Simulation summary

## CaYSe2F (P4/nmm)
HSE06 results
computed smallest direct gap: 0.679 eV

## alpha-LiNbWO6, (100)-oriented surface, d_slab = 7.0 Å
sX-LDA results
computed smallest direct gap: 4.060 eV

## cobalt phosphosulfide (P2_1/c), (010)-oriented surface, d_slab = 10.7 Å
HSE06 results
computed smallest direct gap: 1.123 eV

## CsPb2Cl5 (Immm), (100) surface, 4.3 Å film
HLE16 results
computed smallest direct gap: 4.871 eV

## Mg2Zn3STe4 (R3m)
HSEsol results
computed smallest direct gap: 1.994 eV

## platinum disulfide (Fd-3m), (001)-oriented surface, d_slab = 10.0 Å
HSE06 results
computed smallest direct gap: 1.106 eV

## CsCu5Se3 (Pmma), (100)-oriented surface, d_slab = 5.0 Å
PBEsol results
computed smallest direct gap: 0.245 eV
observed: bulk CsCu5Se3 (Pmma): band gap 1.4 eV (optical absorption)

## KPbF2Br (Cmcm)
revTPSS results
computed smallest direct gap: 4.324 eV